Calculated properties

When TaW in Cmmm (+1.2% biaxial strain in the (001) plane) is calculated with WC, the density of states within about 0.2 eV of the Fermi level is 0.705 states/eV per atom and the mean Fermi velocity is 6.711 10⁵ m/s.
We ran WC on Cr₆CoCu in #187 and found that its density of states within about 0.2 eV of the Fermi level is 1.506 states/eV per atom, its spin polarisation near the Fermi level is -13.85 % and its largest spin moment on one atom is 0.653 μB.
When Hf₂GeO₃ in #187 is calculated with GGA-PBEsol, the density is 10.10 g/cm³, the mean distance to the nearest neighbour is 2.263 Å, the lattice constant a is 3.033 Å, the lattice constant c is 9.854 Å and the mean distance from the Hf site to its 6 nearest neighbours is 2.207 Å.
We ran r²SCAN on Cs in #229 (under uniaxial strain of -2.4% in the [001] direction, other dimensions fixed) and found that its mean distance to the nearest neighbour is 5.386 Å, its shortest distance from Cs to its first shell of neighbours is 5.386 Å and its longest distance from Cs to its first shell of neighbours is 5.386 Å.
We ran GGA-PBE on wurtzite GaP (biaxial ε∥ = -1%, (0001) plane) and found that its strain normal to the (0001) plane is 0.360 %.
We ran r²SCAN on TiSi₂GeO₈ in #2 (at 16 GPa) and found that its lattice constant a is 4.277 Å, its lattice constant b is 5.044 Å, its lattice constant c is 5.054 Å, its density is 5.042 g/cm³, its mean distance to the nearest neighbour is 1.770 Å and its shortest distance from Si to its first shell of neighbours is 1.729 Å.
When Hf2Ta3C5 in C2/m (-3% uniaxial strain along [010]) is calculated with GGA-PBE, the longest distance from Hf to its first shell of neighbours is 2.316 Å and the mean transverse strain is 0.486 %.
We ran GGA-PBE on InB2N3 in Cm and found that its shortest distance from B to its first shell of neighbours is 1.450 Å and its longest distance from B to its first shell of neighbours is 1.521 Å.
We ran LDA on Hf2ZrCN2 in C2/m (C2/m order) and found that its density of states within about 0.4 eV of the Fermi level is 0.247 states/eV per atom.
We ran PET-OMat-S (machine-learned potential) on Re₃Mn₃Pt₂ in #38 (remark: without LO-TO splitting) and found that its highest zone-center phonon frequency is 245 cm-1.
When GaAlNP in R3m (at 2 GPa) is calculated with GGA-PBE, the calculated band gap is 0.00 eV.
When GaAlO₃ in #31 (biaxial ε∥ = -1%, (001) plane) is calculated with GGA-PBE, the mean electron effective mass is 0.38 m_e.
We ran GGA-PBE on Li9Sn4 in P63/mmc and found that its volume is 19.2 Å³/atom.
We ran PBE+D3(BJ) on CuSnO₂ in #99 (+1.5% strain applied along the [100] axis) (remark: doubtful) and found that its energy relative to the unstrained cell is 1.309 meV/atom.
When BaCaTi₂O₆ in #225 (biaxial ε∥ = -1.5%, (111) plane) is calculated with rigid-ion Morse (force field), the energy relative to the unstrained cell is 6.731 meV/atom and the mean in-plane stress, positive in tension is -6.073 GPa.
We ran GGA-PBE on ferroelectric LiTaO₃ (biaxial ε∥ = -2.4%, (0001) plane) and found that its mean electron effective mass is 1.04 m_e.
We ran GGA-PBE on InAlO₃ in #155 (remark: doubtful) and found that its hole mass (harmonic mean over directions) is 1.736 m_e.
When GaPO₄ in #82 is calculated with BLYP (remark: doubtful: it includes the strain energy of another functional's geometry), the energy relative to the C2221 structure is -7.78 meV/atom.
When NiVO₃F in #11 is calculated with PBE+U, the volume is 10.8 Å³/atom.
We ran PET-OMAD-S (machine-learned potential) on W₄Mo₂Ir₃Ag₃ in #6 and found that its bulk modulus is 268 GPa.
When RuCo₃Si₄ in #146 (biaxial ε∥ = +1%, (0001) plane) is calculated with GGA-PBEsol, the density of states within about 0.2 eV of the Fermi level is 0.614 states/eV per atom, the spin polarisation near the Fermi level is -45.61 % and the largest spin moment on one atom is 0.273 μB.
We ran PET-MAD-S 1.6 (machine-learned potential) on TaNbMo₃ in #8 and found that its formation energy is -0.10 eV/atom.
When InGaAlP₃ in #156 (using the InGaAlAs₃ cell parameters) is calculated with SevenNet-0 (machine-learned potential), the elastic constant C44 is 29.07 GPa, the Poisson's ratio (Hill average) is 0.157, the longitudinal speed of sound in a polycrystal is 4.821 km/s, the transverse speed of sound in a polycrystal is 3.075 km/s and the elastic Debye temperature is 341.6 K.
When PbGeCTe in #160 is calculated with LDA (remark: doubtful), the mean Fermi velocity is 12.30 10⁵ m/s.
When HfGeO₄ in #113 (biaxial ε∥ = -1.2%, (001) plane) is calculated with GGA-PBEsol, the volume is 10.7 Å³/atom. Experiment gives unstrained HfGeO4 (I41/a) a volume of 10.34 Å³/atom (diffraction).
We ran HSE06 on HAlO₂ in #205 and found that its calculated band gap is 7.31 eV.
When Ge₃Si₃N₈ in #174 ((0001) in-plane biaxial strain of +1.5%, no out-of-plane cell relaxation) is calculated with MS2, the mean electron effective mass is 0.32 m_e.
We ran GGA-PBEsol on MnFe₂Ni₉ in #65 (biaxial ε∥ = +1.5%, (100) plane) and found that its net magnetic moment is 1.20 μB/atom.
We ran GGA-PBEsol on GeSi₂N₄ in #9 (biaxial ε∥ = +2%, (001) plane) and found that its calculated smallest direct gap is 3.038 eV.
We ran GGA-PBEsol on InSb in #225 (using the InAs cell parameters) and found that its density of states within about 0.2 eV of the Fermi level is 0.499 states/eV per atom and its mean Fermi velocity is 11.21 10⁵ m/s.
When MoCo₃ in #221 is calculated with LDA, the density of states within about 0.2 eV of the Fermi level is 0.969 states/eV per atom, the mean Fermi velocity is 2.300 10⁵ m/s and the largest spin moment on one atom is 0.000 μB.
We ran MACE-MPA-0 (machine-learned potential) on GeSiO4 in Cmmm and found that its lowest optical phonon at the zone centre (negative if imaginary) is 192.3 cm⁻¹.